Computed values

MoNaSe₃ (Pm3̄m, no. 221)
functional: PET-MAD-S 1.6 (machine-learned potential)
average volume per atom: 24.8 Å3/atom

In2GaAlAs4 (Pmm2), -0.8% biaxial strain in the (100) plane
functional: PET-MAD-S 1.6 (machine-learned potential)
average volume per atom: 25.3 Å3/atom

SbGaP₂ (P3m1, no. 156)
functional: LDA
average volume per atom: 24.6 Å3/atom

VS (Cmcm)
functional: RPBE
remark: doubtful: a missing or small moment may come from starting with too little spin, or none
average volume per atom: 13.8 Å3/atom
observed: VS (P63/mmc): volume = 14.21 Å³/atom (diffraction)

MoSeS (molybdenum sulfide selenide) (P3̄m1, no. 164), biaxial ε∥ = +1.2%, (0001) plane
functional: PBE+D3(BJ)
average volume per atom: 18.8 Å3/atom

Ni₂ZrHfSi₄ (Pm, no. 6), biaxial ε∥ = +1.5%, (001) plane
functional: LDA
average volume per atom: 13.8 Å3/atom

ZnTe (zinc telluride) (F4̄3m, no. 216), uniaxially strained by -4.5% along [110]
functional: PBEsol
average volume per atom: 27.4 Å3/atom
observed: unstrained ZnTe (F-43m): volume = 28.22 Å³/atom (diffraction)

Co₂Fe₃V₃ (P4̄m2, no. 115)
functional: PBEsol
average volume per atom: 11.4 Å3/atom

NiCoSi₄ (R3̄m, no. 166), biaxial ε∥ = -2%, (0001) plane
functional: PBEsol
average volume per atom: 12.3 Å3/atom

Cu2GeHfO4 (P-3m1)
functional: PBE
average volume per atom: 14.0 Å3/atom

SnCdSeTe (Cm)
functional: PBEsol
average volume per atom: 26.5 Å3/atom

GaN (gallium nitride) (P6̄m2, no. 187)
functional: PET-OMAD-S (machine-learned potential)
average volume per atom: 9.9 Å3/atom
observed: GaN (P63mc): volume = 11.52 Å³/atom (diffraction)

Ga₅NSb₄ (Imm2, no. 44)
functional: PBE
average volume per atom: 25.5 Å3/atom

BiLiCd (P4/nmm, no. 129)
functional: RPBE+D3
average volume per atom: 24.3 Å3/atom

Nb₂ZrN₃ (Immm, no. 71), biaxial ε∥ = +1.2%, (100) plane
functional: BLYP
average volume per atom: 12.0 Å3/atom

TiSSe (R3m, no. 160)
functional: PBE+D3(BJ)
average volume per atom: 19.7 Å3/atom

Li4TaCo3O8 (R-3m), -4.5% uniaxial strain along [0001]
functional: CHGNet 0.3.0+D3(BJ) (machine-learned potential)
average volume per atom: 8.9 Å3/atom

w-aluminum nitride
functional: PBE
average volume per atom: 10.6 Å3/atom
observed: volume = 10.43 Å³/atom (diffraction)

Ga₈CoY₂ (P4/mmm, no. 123)
functional: PBEsol
average volume per atom: 17.5 Å3/atom

NiCo₃Si₈ (Cmmm, no. 65), uniaxially strained by -1% along [010]
functional: r2SCAN
average volume per atom: 12.5 Å3/atom

Ni₃Pt (Pmmm, no. 47)
functional: LDA
average volume per atom: 11.4 Å3/atom

rutile zinc fluoride, uniaxially strained by +1.5% along [001]
functional: LDA
average volume per atom: 11.2 Å3/atom
observed: unstrained ZnF2 (P42/mnm): volume = 11.56 Å³/atom (diffraction)

ZnCd₃S₄ (Pm, no. 6)
functional: Stillinger-Weber (force field)
average volume per atom: 23.5 Å3/atom

In₂Cd₃GeO₈ (Cm, no. 8), biaxial ε∥ = +1.5%, (001) plane
functional: PBE
average volume per atom: 14.2 Å3/atom